According to DFT-LDA, tetragonal LaPd2Ge2 (I4/mmm) has a volume of 18.5 Å³ per atom. At the revPBE level, hexagonal mercury sulfide (P63/mmc) (remark: doubtful: it includes the strain energy of another functional's geometry) shows an energy relative to the zinc blende structure of 289.2 meV/atom. At the r2SCAN meta-GGA level, tetragonal NbRuPtCu (P4mm) shows a volume of 14.7 Å³ per atom. As measured, Li2O (Fm-3m) has a volume of 8.22 Å³/atom (diffraction). At the rigid-ion Morse (force field) level, Li2O (Fm-3m) shows a volume of 8.2 Å³ per atom. According to DFT (PBEsol), tetragonal CdZn2O3 (I4/mmm) has a volume of 11.0 Å³ per atom. At the DFT (PBEsol) level, NbWCo6 (P-6m2) shows a lattice constant a of 5.070 Å, a lattice constant c of 4.067 Å, a density of 11.56 g/cm³ and a mean distance to the nearest neighbour of 2.455 Å. At the PW91 level, hcp zinc shows a resistivity times mean free path, ρλ (in the basal plane) of 10.08 10⁻¹⁶ Ω m² and a resistivity times mean free path, ρλ (along c) of 7.933 10⁻¹⁶ Ω m². Measurements on Au2Na (Fd-3m) find a volume of 20.16 Å³/atom (diffraction). According to DFT (PBE), Au2Na (Fd-3m) has a volume of 20.9 Å³ per atom.